Simulation summary

BaHo2Te4 (Pnma) by r²SCAN+rVV10 -> mean atomic volume 35.0 Å3/atom; vs experiment: volume 34.70 Å³/atom (diffraction)
TiRh2Cu (P4/mmm) by DFT-r2SCAN -> mean atomic volume 13.4 Å3/atom